r²SCANh predicts that layered Li2MnO3 has a band gap calculated with the r2SCANh hybrid functional of 3.83 eV and a r²SCANh direct–fundamental gap difference of 0.06 eV. In the lab, it shows a band gap of 2.17 eV (powder, diffuse reflectance).
r²SCANh predicts that glaserite-type Rb3NaRu2O8 has a band gap calculated with the r2SCANh hybrid functional of 2.31 eV and a r²SCANh direct–fundamental gap difference of 0.02 eV.
r²SCANh gives SrCaYRuO6 (Pc) a band gap calculated with the r2SCANh hybrid functional of 2.23 eV and a r²SCANh direct–fundamental gap difference of 0.18 eV.
r²SCANh predicts that BaIn2Sb4 (Pnma, no. 62) has a band gap calculated with the r2SCANh hybrid functional of 0.72 eV. Experiment gives it a band gap of 0.1 eV (approximate).
r²SCANh gives orthorhombic perovskite PrRuO3 (remark: 4f levels left out) a band gap calculated with the r2SCANh hybrid functional of 1.26 eV and a r²SCANh direct–fundamental gap difference of 0.03 eV.
r²SCANh gives CuMg30MnO32 (P4/mmm, no. 123) a band gap calculated with the r2SCANh hybrid functional of 1.45 eV.